When ZnIn₄P₄Se [R3m] (+2.4% biaxial strain in the (0001) plane, other dimensions held) is calculated with HSE06 hybrid DFT (remark: doubtful: the k-mesh, or the interpolation on it, may be too coarse), the theoretical Eg is 1.17 eV. We ran r2SCANh on Zn₃Al₃Si₂TaO₁₄ [P321] and found that its theoretical Eg is 4.87 eV. We ran TM on TlInSe [C2/m] and found that its theoretical Eg is 0.00 eV. We ran optB88-vdW on antifluorite Mg₂Si (+2.4% uniaxial strain along [111]) and found that its theoretical Eg is 0.22 eV. In experiments on unstrained Mg2Si (antifluorite, Fm-3m), the band gap is 0.77 eV (0 K, indirect). When 1T-TiS₂ (+2% uniaxial strain along [0001]) is calculated with HSE06+D3(BJ), the theoretical Eg is 0.58 eV. When unstrained TiS2 (1T, P-3m1) is measured, the band gap is 0.17 eV. When C14H12O8S4 [P-1] is calculated with M06-2X, the theoretical Eg is 4.00 eV. We ran PBEsol+DMFT on MnS₂ [Fd-3m] (on the lattice of TiS2) and found that its theoretical Eg is 0.00 eV. Experiment gives unstrained MnS2 (Pa-3) a band gap of 2.0 eV (approximate value quoted from Zhou et al.). When Zr4PdPtNi2Si4 [Pm] is calculated with TPSS, the theoretical Eg is 0.63 eV. We ran HSE06+D3(BJ) on Pt₃SeS₃Te₂ [P3m1] (P3m1 order with 0% unlike pairs) and found that its theoretical Eg is 0.00 eV. When Sn₂TiSe₅Te [P3m1] is calculated with rev-vdW-DF2, the theoretical Eg is 0.00 eV. When Pb₄SnSTe₂Se₂ [C2/m] is calculated with HSE06 hybrid DFT, the theoretical Eg is 0.68 eV. We ran WC on Lu₂Pt₃Pd₃ [Pmmm] and found that its theoretical Eg is 0.00 eV. When Cd2PbSe2Te [P3m1] is calculated with HSEsol, the theoretical Eg is 1.29 eV. When Hf2SSeTe2 [Pmm2] is calculated with HLE17, the theoretical Eg is 0.00 eV. We ran r2SCAN+rVV10 on SiTe [Cmc2₁] and found that its theoretical Eg is 0.64 eV. Experiment gives SiTe (amorphous) an optical gap of 1.24 eV (mobility edge to mobility edge transition, pump-probe reflectivity). We ran DFT-LDA on C40 VSi2 [P6222] (+1% uniaxial strain along [0001]) and found that its theoretical Eg is 0.00 eV. Measurements on unstrained VSi2 (P6222) find a band gap of 0 eV (a metal, no gap). When Zn7CuO8 [P4/mmm] (+2% biaxial strain in the (110) plane) is calculated with r2SCAN meta-GGA, the theoretical Eg is 0.00 eV. When FeZn₁₃ [C2/m] is calculated with PBEsol+SOC, the theoretical Eg is 0.00 eV. When CdZn₄O₅ [I4/mmm] (+1% biaxial strain in the (001) plane) is calculated with HSE06 hybrid DFT, the theoretical Eg is 1.53 eV. We ran HSE12s on Zr₁₀MoW [P-1] and found that its theoretical Eg is 0.00 eV. We ran HSE06 hybrid DFT on GeSi₆C [Amm2] and found that its theoretical Eg is 0.00 eV. When SrCu₂SiS₄ [P-42c] is calculated with r2SCAN meta-GGA, the theoretical Eg is 1.05 eV. In the lab, SrCu2SiS4 (P3121) shows a band gap of 3.04 eV (powder, 295 K, diffuse reflectance). We ran SCAN0 on Ag₂ZnSiS₂Se₂ [C2] and found that its theoretical Eg is 2.76 eV. We ran HSE06 hybrid DFT on SbVO₄ [I4₁/a] and found that its theoretical Eg is 2.02 eV.